Computed values

We ran PBE on rhombohedral Sb in R-3m (-1% biaxial strain in the (0001) plane) (remark: without LO-TO splitting) and found that its highest Γ-point phonon frequency is 148 cm^-1. When Sb (R-3m) is measured, the highest zone-centre phonon is 150 cm⁻¹ (at room temperature, by Raman spectroscopy, on crystalline antimony of 99.999% purity).